Simulation summary

NiFe (space group #131), starting symmetry: Pmmm by HSE (remark: doubtful: it includes the strain energy of another functional's geometry) → structural energy difference relative to the P42/mmc form -1.77 meV atom⁻¹
Cu3Ni (space group P63/mmc), on the lattice of Cu3Al by MS-PBEl → computed electronic band gap 0.00 eV [experiment: unstrained Cu0.75Ni0.25 (alloy, Fm-3m): band gap = 0 eV (metallic, no gap)]
ZrW2NbC4 (space group #12) by GGA-PBEsol → electronic density of states near the Fermi level (within about 0.2 eV) 0.271 states/eV per atom
Mg2CdZnTe4 (space group #121), (001) in-plane biaxial strain of +2%, no out-of-plane cell relaxation by HSE → computed smallest valence-to-conduction band gap at the same k-point 2.250 eV, strain energy per atom 6.502 meV atom⁻¹, mean in-plane normal stress in the tension-positive convention 1.605 GPa
PuO (space group R-3m) by PBEsol+SOC → maximum local spin moment 4.327 Bohr magnetons, largest magnitude of the atomic orbital moment μ_L 1.839 Bohr magnetons
AgAl4 (space group R-3m), -2.4% uniaxial strain along [1-100] by HSE → electronic density of states near the Fermi level (within about 0.2 eV) 0.256 states/eV per atom, strain energy per atom 4.258 meV atom⁻¹, applied uniaxial stress (σ > 0 for tension) -3.166 GPa
SbN2F5 (space group #71) by G0W0+BSE → lowest direct exciton binding energy 3.953 eV, lowest bright exciton energy 6.850 eV, refractive index n at 589 nm with electron-hole interaction 1.349
CsGaSe3 (space group Cc) by DD-r2SCANH → computed smallest valence-to-conduction band gap at the same k-point 3.634 eV [experiment: CsGaSe3 (P21/c): optical gap = 2.17 eV (at an unstated temperature, by diffuse reflectance, on a powder)]
Re3S3SeTe2 (space group #8) by r2SCAN+D3(BJ) → computed electronic band gap 0.17 eV
MgAu5P (space group P4/mmm) by GGA-PBEsol → electronic density of states near the Fermi level (within about 0.2 eV) 0.356 states/eV per atom
BaZnO2 (space group P3121) by MS-PBEl → computed electronic band gap 2.73 eV
CO2 (space group #166) by GLLB-SC → reciprocal of the direction-averaged inverse hole effective mass 4.273 m_e
Co4Au (space group #87), FM spin arrangement by GGA-PBEsol → mean atomic volume 11.7 Å^3/atom
InCuFe2S4 (space group #121), (001) in-plane biaxial strain of +1.5%, no out-of-plane cell relaxation by SevenNet-0 (machine-learned potential) → strain energy per atom 2.983 meV atom⁻¹, mean in-plane normal stress in the tension-positive convention 1.536 GPa
Hg3Zn2Se5 (space group #8) by LDA → computed electronic band gap 0.00 eV
Mg2PbCl6 (space group P-31m) by HSE → computed electronic band gap 5.23 eV